{"compound": "TeSe₃O₈", "space_group": "Ama2", "system": "-2% [010] uniaxial strain", "method": "HSE06+D3(BJ)", "calculated direct band gap [eV]": 4.879, "energy difference ΔE with respect to the unstrained lattice [meV/atom]": 0.596, "axial stress under uniaxial loading (tensile positive) [GPa]": -0.658}
{"compound": "half-Heusler HfPtGe", "space_group": "F-43m", "system": "under uniaxial strain of +3.6% in the [001] direction, other dimensions fixed", "method": "HSE06", "calculated direct band gap [eV]": 1.566, "energy difference ΔE with respect to the unstrained lattice [meV/atom]": 16.99, "axial stress under uniaxial loading (tensile positive) [GPa]": 7.586}
{"compound": "Mg₂BiAsO₆", "space_group": "Cmcm", "method": "PBEsol", "one-third of the trace of the high-frequency dielectric tensor": 3.720, "mean long-wavelength refractive index": 1.929}
{"compound": "ZnSiN2", "space_group": "R3m", "method": "PET-OMAD-S+D3(BJ) (machine-learned potential)", "bulk elastic modulus [GPa]": 191}
{"compound": "InGa₃P₄", "space_group": "P3m1", "system": "(10-10) biaxial strain, ε = -1.2%", "method": "r²SCAN0", "volume per atom [Å³ per atom]": 21}
{"compound": "CaZnGa", "space_group": "P6₃/mmc", "system": "P = 0.5 GPa", "method": "SevenNet-l3i5 (machine-learned potential)", "frequency of the lowest Γ-point optical mode (negative values denote imaginary frequencies) [cm-1]": -29.01}
{"compound": "Sn₃SiGe₄", "space_group": "Amm2", "method": "MS-PBEl", "heat of formation [eV per atom]": 0.1}
{"compound": "SrCa₂O₃", "space_group": "P-3m1", "system": "P = 2 GPa", "method": "LDA", "calculated VBM–CBM gap [eV]": 3.3}
{"compound": "WMnFeAl", "space_group": "F-43m", "system": "(001) biaxial strain, ε = +1%", "method": "SevenNet-0 (machine-learned potential)", "energy difference ΔE with respect to the unstrained lattice [meV/atom]": 1.422, "average of the two in-plane principal stresses (tension taken as positive) [GPa]": 1.832}
{"compound": "BiGa₂Al₃As₆", "space_group": "P3m1", "system": "in the unit cell of InGa₂Al₃As₆", "method": "GFN1-xTB (tight binding)", "remark": "without LO-TO splitting", "top zone-centre optical mode [cm-1]": 371}
{"compound": "CdZn₂S₃", "space_group": "Imm2", "method": "PET-MAD-S 1.6+D3(BJ) (machine-learned potential)", "mean phonon thermal conductivity κph at a temperature of 300 K [W/m-K]": 11.37, "directionally averaged lattice thermal conductivity at 300 K without isotope scattering [W/m-K]": 12.05}
{"compound": "InAl₄Sb₅", "space_group": "Cm", "method": "PET-OMat-S+D3(BJ) (machine-learned potential)", "volume per atom [Å³ per atom]": 30}
{"compound": "Zr2Hf2CoIrSi4", "space_group": "C222", "method": "BEEF-vdW", "volume per atom [Å³ per atom]": 17}
{"compound": "CdSnSeO6", "space_group": "P312", "method": "PBEsol", "remark": "doubtful", "one-third of the trace of the high-frequency dielectric tensor": 4.580, "mean long-wavelength refractive index": 2.140}
{"compound": "Cd3MgS3Te", "space_group": "R3m", "method": "HSE06", "frequency of the lowest Γ-point optical mode (negative values denote imaginary frequencies) [cm-1]": 50.96}
{"compound": "SrCuPb", "space_group": "I4₁md", "system": "in the unit cell of SrCuGe", "method": "HSE06", "frequency of the lowest Γ-point optical mode (negative values denote imaginary frequencies) [cm-1]": 52.70}
{"compound": "AlB₂P₂As", "space_group": "Imm2", "method": "mTASK", "mh* (harmonic average over directions) [m₀]": 0.279}
{"compound": "Ca₄GeS₅", "space_group": "I4", "method": "PBEsol", "c13 [GPa]": 19.30, "c33 [GPa]": 131.4, "c44 [GPa]": 28.19, "Hill-averaged Poisson ratio": 0.232, "polycrystalline P-wave velocity [km/s]": 6.093, "shear sound speed (polycrystalline) [km/s]": 3.599}
{"compound": "Ru₂Al₃", "space_group": "I4/mmm", "system": "+2.25% [100]/[001] shear strain", "method": "PBEsol", "remark": "without LO-TO splitting", "top zone-centre optical mode [cm-1]": 411}
{"compound": "Ti₅VAu₂", "space_group": "P-4m2", "method": "r²SCAN+D3(BJ)-ATM", "density of states within about 0.2 eV of the Fermi energy [states/eV per atom]": 0.752}
{"compound": "Cu2Se", "space_group": "P43212", "experiment": "Cu2Se (F-43m): volume 16.60 Å³/atom (diffraction)", "method": "PBEsol+U", "volume per atom [Å³ per atom]": 16}
{"compound": "cadmium germanium phosphide chalcopyrite", "system": "-1% [001] uniaxial strain", "experiment": "unstrained CdGeP2 (chalcopyrite, I-42d): band gap 1.8 eV (298 K)", "method": "PBEsol", "calculated direct band gap [eV]": 0.816}
{"compound": "wurtzite-derived zinc antimony nitride", "space_group": "Cmc2₁", "method": "PET-OMAD-S (machine-learned potential)", "volume per atom [Å³ per atom]": 13}
{"compound": "NbRh₂Zn", "space_group": "I4/mmm", "method": "revTPSS", "volume per atom [Å³ per atom]": 14}
{"compound": "Cd₂GeSiAs₄", "space_group": "I-42m", "method": "LDA", "density of states within about 0.2 eV of the Fermi energy [states/eV per atom]": 0.170}
{"compound": "Hf3Zr2TiSn2", "space_group": "Fmmm", "method": "PBEsol", "volume per atom [Å³ per atom]": 21}
{"compound": "ZrAgGa₂", "space_group": "P4/mmm", "system": "P = 1.5 GPa", "method": "PET-MAD-S 1.6 (machine-learned potential)", "remark": "without LO-TO splitting", "top zone-centre optical mode [cm-1]": 233}
{"compound": "FrGaS₂", "space_group": "C2/c", "method": "r2SCAN", "lattice parameter a [Å]": 7.585, "unit-cell parameter b [Å]": 12.60, "c lattice constant [Å]": 5.947, "mass per unit volume [g/cc]": 4.521, "mean nearest-neighbour (NN) spacing [Å]": 2.657, "lattice angle β of the conventional cell [deg]": 112.7}
{"compound": "MoIr₂CuAl₄", "space_group": "P4mm", "method": "r²SCAN+D3(BJ)", "volume per atom [Å³ per atom]": 14}
{"compound": "Li₂LuBiTe₄", "space_group": "P2/m", "method": "HSE06", "calculated direct band gap [eV]": 2.041}
{"compound": "Ti₃In", "space_group": "P4/mmm", "method": "PET-MAD-S 1.6 (machine-learned potential)", "remark": "doubtful: it relaxed to a cell whose proportions differ from the given one's by over 8%", "volume per atom [Å³ per atom]": 18}
{"compound": "AcBr₂I", "space_group": "Cmcm", "method": "r2SCAN", "mh* (harmonic average over directions) [m₀]": 0.866, "Voigt–Reuss–Hill shear modulus [GPa]": 14.46, "Hill-averaged Young's modulus [GPa]": 37.09, "Hill-averaged Poisson ratio": 0.283, "polycrystalline P-wave velocity [km/s]": 2.795}